crystal & symmetry & experimental value & functional & remark & result \\
\hline
LaSc$_2$In$_3$ & P4/mmm & - & PBEsol & - & bulk modulus 65 GPa \\
rock-salt InP & - & InP (zinc blende, F-43m): highest zone-centre phonon 305 cm⁻¹ (single crystal, 300 K, Raman scattering) & PBEsol & without LO-TO splitting & highest optical phonon frequency at Γ 172 cm⁻¹ \\